First-principles data

Crystal & Symmetry & System & Functional & Calculated band gap E$_g$ [eV] & lab value \\
\hline
Al3 As4 In2 P1 & R3m & - & HSE & 1.6 & - \\
Ag1 Ge1 Ti6 & P-6m2 & - & r²SCAN+SOC & 0.0 & - \\
Cu1 In2 Zn1 & P6$_3$/mmc & - & HSEsol & 0.0 & - \\
Al1 In1 Te4 Zn1 & I-4 & - & HISS+SOC & 1.9 & - \\
In1 Ir1 Mg1 Zr1 & F-43m & +3% biaxial strain in the (001) plane, other dimensions held & DFT-LDA & 0.6 & - \\
Au1 N1 Zr3 & Pm-3m & - & HSE & 0.0 & - \\
As1 Cu1 O1 Pd1 & P4/nmm & - & LDA (VWN) & 0.0 & - \\
B2 RuAl & - & -1% biaxial strain in the (110) plane & rSCAN & 0.0 & unstrained RuAl (Pm-3m): band gap 0 eV (metallic, no gap) \\
Al1 Hg3 La1 & I4mm & +1% biaxial strain in the (001) plane, other dimensions held & v2-sregTM & 0.0 & - \\
InSb-IV & Cmcm & - & HSE & 0.0 & InSb (ZnS type, F-43m): band gap 0.17 eV (298 K) \\
Be1 Cu2 S4 Si1 & I-42m & - & r²SCAN+D4 & 1.8 & - \\
Ca1 Pb2 Sn1 Te4 & P2/m & +2.4% uniaxial strain along [001], other dimensions held & DD-r²SCANH & 0.9 & - \\